DFT results

α-CF4 was studied in DFT-r2SCAN, where its electron effective mass equals 0.68 electron masses.
TiCoNiAl (P4/nmm, #129) was studied in optB86b-vdW, where its density of states within about 0.4 eV of the Fermi level equals 0.809 states/eV per atom.
calcite-type GaBO3 (R-3c) was studied in DFT-HSE06, where its volume equals 9 Å³ per atom. In experiments on it, the volume is 8.53 Å³/atom (100 K, diffraction).
Au7In2Ga2 (C2/m) (-0.5% biaxial strain in the (001) plane) was studied in DFT-PBEsol, where its volume equals 19 Å³ per atom.
Within MS2, HfTa3N4 (C2/m, #12) (on the lattice of HfMo3N4) is found to have a density of states within about 0.2 eV of the Fermi level of 0.304 states/eV per atom.
BaSrScRuO6 (F-43m, #216) was studied in SevenNet-0 (machine-learned potential) (remark: not the ground state), where its bulk modulus equals 143 GPa.
Within PBEsol+U, Sr2UZnO6 (Fm-3m, #225) (remark: doubtful) is found to have a hole mass (harmonic mean over directions) of 1.379 m_e.
CdMg7S6Se2 (P3m1, #156) (+3% biaxial strain in the (0001) plane) was studied in GLLB-SC, where its computed smallest direct gap equals 4.227 eV.
Within MS-PBEl, Ta2CrWN2 (P21/m, #11) is found to have a computed band gap of 0.0 eV.
Within PET-OMat-S (machine-learned potential), MoMnGaC (P-3m1, #164) is found to have a lowest optical phonon at the zone centre (negative if imaginary) of 77.71 cm⁻¹.
Ti3STe5 (P3m1, #156) (+1% biaxial strain in the (0001) plane) was studied in r2SCAN+D3(BJ), where its computed band gap equals 0.0 eV.
Within HSE06+D3, C4H4S2 (P21, #4) is found to have a computed band gap of 2.9 eV.